DFT results

DFT-LDA predicts that ordered MoSe0.25Te1.75 [Pm] has a hole mass (harmonic mean over directions) of 1.500 m_e.
DFT (PBEsol) gives ordered K0.5Na0.5O4I [R-3m] (remark: doubtful: the cell is unstable against strain in DFT) an elastic constant C11 of 26.68 GPa, an elastic constant C12 of 6.96 GPa, an elastic constant C13 of 8.35 GPa, an elastic constant C33 of 42.50 GPa and an elastic constant C44 of -8.67 GPa.
PET-OMAD-S (machine-learned potential) predicts that Mo3InTe3 [P63/m] (-1% [11-20] uniaxial strain) has a volume of 24.6 Å³/atom.
DFT (PBE) gives V9CoC6 [I4/m] a lattice constant a of 5.328 Å and a lattice constant c of 10.49 Å.
DFT (PBEsol) predicts that In3GaAl2Sb6 [Cm] (-1.2% [100] uniaxial strain) has a longest distance from In to its first shell of neighbours of 2.807 Å and a mean transverse strain of 0.303 %.
DFT (PBE) predicts that ordered Cs0.5K0.5Fe2As2 [Cmmm] (-1.5% [100] uniaxial strain) has a volume of 21.1 Å³/atom.
SCAN predicts that ordered In0.5Al0.25Ga0.25As [P3m1] (at p = 6 GPa) has a calculated band gap of 0.65 eV.
DFT (PBEsol) gives ordered Hf0.5Ti0.5O2 [P-4m2] (at p = 6 GPa) a calculated smallest direct gap of 2.464 eV.
DFT (PBE) predicts that CsBiF6 [R-3] (remark: doubtful; without LO-TO splitting) has a highest zone-center phonon frequency of 510 cm-1.
HSE06 hybrid DFT predicts that ZnCdSnO3 [P4mm] has a calculated band gap of 0.60 eV.
SevenNet-0 (machine-learned potential) gives PbTi2ZrO6 [R32] a lowest optical phonon at the zone centre (negative if imaginary) of -205.4 cm⁻¹.
In experiments on SnS2 (P63mc), the band gap is 2.22 eV (4-layer polytype, optical absorption). PBE0@PBE gives 4H-SnS2 a calculated band gap of 2.57 eV.
r2SCAN meta-GGA predicts that Ni4PbO8 [R-3m] has a largest spin moment on one atom of 1.390 μB.
DFT (PBE) gives WCr3O8 [Pm] (-1% biaxial strain in the (001) plane) (remark: doubtful: the k-mesh, or the interpolation on it, may be too coarse) a net magnetic moment of 0.62 μB/atom.
DFT (PBEsol) predicts that InGa2As2Sb [P3m1] has a volume of 26.6 Å³/atom.
GFN1-xTB (tight binding) gives InGaAlAs3 [P3m1] a shear modulus (Hill average) of 17.61 GPa, a Young's modulus (Hill average) of 48.15 GPa, an elastic constant C11 of 92.36 GPa, an elastic constant C12 of 45.92 GPa, an elastic constant C13 of 42.66 GPa and an elastic constant C33 of 96.85 GPa.